Computed values

Crystal, Space group, System, Theory, Remark, Result, experiment
Cu2ZnIn2S5, Cm, (312) surface, r2SCAN meta-GGA, -, surface energy per unit area 0.53 J/m², -
Ag3AuIn, "Pnma, No. 62", -, r2SCAN meta-GGA, -, mass density 11.54 g/cm³; signed distance to the hull of all other phases (positive above) 44 meV atom⁻¹; cohesive energy 2.96 eV per atom; N(E_F) 0.32 per eV per atom, -
BaCr2O4, P21/m, (010) surface, r²SCAN+rVV10, -, surface energy per unit area 1.05 J/m², -
Mg2Zr3TiC2, "R3m, No. 160", -, r2SCAN meta-GGA, -, rigidity modulus 50 GPa; E 127 GPa, -
Hf3Ni4As4, "Pm, No. 6", -, r²SCAN+rVV10, -, rigidity modulus 73 GPa; E 189 GPa, -
Sc8Ga7IrF48, "R-3, No. 148", no spin, r²SCAN+U, -, atomic volume 13.4 Å3/atom, -
Ca2ZnO3, Cmc21, -, a fit to the RPA's screening (on r²SCAN's bands), -, inverse screening radius 1.36 Å⁻¹, -
orthorhombic Bi2SiO5, "Cmc21, No. 36", -, r²SCANh, -, E_f -1.97 eV per atom, -
SrB6, "Pm-3m, No. 221", -, r2SCAN meta-GGA, -, net spin moment 0.00 μB/atom, -
HfTe3, Cmcm, -, r²SCAN+rVV10, -, E_f -0.50 eV per atom, -
ThPtAl4, Cmcm, neutral Al vacancy, r2SCAN meta-GGA, -, change in total supercell magnetisation on introducing a vacancy 0.00 μ_B, -
Tl2PbZrS4, "C2/c, No. 15", -, r2SCAN meta-GGA, -, calculated electronic band gap 1.22 eV, -
Sr2Zn5Si3, "P4mm, No. 99", -, r2SCAN meta-GGA, -, B_0 70 GPa, -
Cu3SbSe3, "Pnma, No. 62", -, an optimally tuned hybrid with spin-orbit coupling, -, calculated electronic band gap 1.33 eV, "optical gap 0.95 eV (roughly, from a Tauc plot for an indirect gap, at room temperature, by optical absorption, on a powder)"
wurtzite-stannite Cu2HgGeS4, Pmn21, -, r²SCANh, -, calculated lowest direct bandgap 1.04 eV; mass density 5.52 g/cm³; signed distance to the hull of all other phases (positive above) -13 meV atom⁻¹, "band gap 1.6 eV (high-temperature orthorhombic), density 5.5185 g/cm³ (high-temperature orthorhombic, calculated from X-ray cell)"
BaGa4O7, "C2/c, No. 15", (0 0 1) facet, r2SCAN meta-GGA, with the H2O and NH3 split, adsorption energy difference (H2O minus NH3) at a metal or metalloid cation site -0.38 eV, -